Fe4Co (I4/m); BLYP; magnetic moment 2.36 μB/atom
MoPt, (100) film, about 9 Å thick ({0001} on the underlying hexagonal axes), with Ni for the outermost Mo; GGA-PBE; magnetic moment 0.04 μB/atom
CrSBr (Pmmn), sheet, 2 layers; HSE03; magnetic moment 1.00 μB/atom
CaCo2As2 (I4/mmm); r²SCAN; magnetic moment 0.32 μB/atom
Fe3MnPtNi (P4mm), (110) facet, 3.6 Å film; DFT-LDA; magnetic moment 2.25 μB/atom
Heusler FeCo2Ge (Fm-3m), (110) facet, 8.0 Å film; GGA-PBEsol; magnetic moment 1.29 μB/atom
CeCu2SiGe (I4mm), (100) facet, 4.1 Å film; GGA-PBEsol (remark: doubtful); magnetic moment 0.17 μB/atom
MnCo3 (R-3m); GGA-PBE; magnetic moment 1.97 μB/atom [experiment: Co0.75Mn0.25 (alloy, Fm-3m): saturation moment per atom 0.5 μB (magnetisation)]
CrGeTe2 (Pnnm), (100) facet, 10.2 Å film; GGA-PBE; magnetic moment 1.00 μB/atom
VSnS4 (C2/m), sheet, 2 layers; r2SCAN+D3(BJ); magnetic moment 0.17 μB/atom
VF2 (P42/mnm), (001) surface, 6.6 Å film; PBE+U; magnetic moment 1.00 μB/atom
PtNi3 (C2/c); DFT-LDA; magnetic moment 0.57 μB/atom [experiment: Ni0.75Pt0.25 (alloy): saturation moment per atom 0.44 μB]
PdNi4 (C2/m), (100) facet, 10.8 Å film; r²SCAN; magnetic moment 0.69 μB/atom
CoAl4 (R-3m), (10-11) facet, 4.9 Å film; PW91; magnetic moment 0.18 μB/atom
CoAl2 (P-3m1), (11-20) facet, 6.9 Å film; AM05; magnetic moment 0.25 μB/atom
MnZnCl4 (C2/m); B3LYP; magnetic moment 0.83 μB/atom